First-principles data

sodium orthoantimonate [P-43n], +1% equibiaxial strain in (111)
functional: PW91
average volume per atom: 16.0 Å3/atom
observed: unstrained Na3SbO4 (P2/c): volume 12.21 Å³/atom (diffraction)

Ba2RuTaO6 [P4/mmm]
functional: SevenNet-0 (machine-learned potential)
average volume per atom: 13.9 Å3/atom

La2CoNiSe6 [R-3]
functional: GGA-PBE
average volume per atom: 21.6 Å3/atom

GeSi11 [P-4m2], +2.4% equibiaxial strain in (001)
functional: GGA-PBE
lattice constant a: 3.976 angstrom
lattice constant c: 16.16 angstrom
theoretical density: 2.480 g/cm^3
mean nearest-neighbor separation: 2.398 angstrom
min. Si–1NN distance: 2.393 angstrom
maximum first-shell bond length around silicon: 2.430 angstrom

AlB4P5 [Fmm2]
functional: PBE+D3(BJ)
ΔHf: 0.40 eV/atom

ordered Y3Sc0.5Ga0.5N4 [C2/m]
functional: GGA-PBEsol
lattice constant a: 21.86 angstrom
lattice parameter b: 3.347 angstrom
lattice constant c: 5.865 angstrom
theoretical density: 5.915 g/cm^3
mean nearest-neighbor separation: 2.336 angstrom
conventional unit cell angle β: 95.95 °

fluorite-type PtAl2 [Fm-3m]
functional: WC
stiffness matrix element C44: 42.53 GPa
Hill-averaged Poisson ratio: 0.362
longitudinal wave velocity of the polycrystalline aggregate: 4.787 km s⁻¹
vt (polycrystal): 2.224 km s⁻¹
elastic Debye temperature θD: 288.1 K

MoSTe [R3m], -2.4% equibiaxial strain in (0001)
functional: rev-vdW-DF2
remark: without LO-TO splitting
highest Γ-point phonon frequency: 413 cm⁻¹

ordered AlAs0.5Sb0.5 [P3m1]
functional: LDA+SOC
arithmetic mean of the Voigt and Reuss shear moduli: 33.34 GPa
Hill-averaged Young's modulus: 85.14 GPa
stiffness matrix element C11: 112.1 GPa
stiffness matrix element C12: 43.27 GPa
stiffness matrix element C13: 32.24 GPa
stiffness matrix element C33: 132.8 GPa

ordered FeCuIn0.5Al0.5 [P-6m2], P = 2.5 GPa
functional: GGA-PBE
lattice constant a: 4.258 angstrom
lattice constant c: 5.250 angstrom
theoretical density: 7.667 g/cm^3
mean nearest-neighbor separation: 2.438 angstrom
min. In–1NN distance: 2.458 angstrom
maximum first-shell bond length around indium: 2.842 angstrom

L12 MgAg3 [Pm-3m]
functional: EAM (force field)
average volume per atom: 18.2 Å3/atom
observed: volume 17.34 Å³/atom (diffraction)

IrPdSi2 [P21/m]
functional: DFT-LDA
near-Fermi-level density of states (DOS, window half-width ≈ 0.2 eV): 0.258 states/eV per atom

cubic germanium monosulfide [Fm-3m]
functional: DFT-LDA
average volume per atom: 18.5 Å3/atom
observed: GeS (Pnma): volume 20.48 Å³/atom (diffraction)

rubidium iodide, freestanding sheet
functional: HSEsol
E_vac − E_CBM: 1.45 eV

AlB3N4 [P-6m2]
functional: DFT-LDA
directionally averaged hole effective mass (harmonic mean): 1.207 m0

AlBiO4 [P3221], in the unit cell of AlSbO4
functional: mBJ
me*: 0.81 m0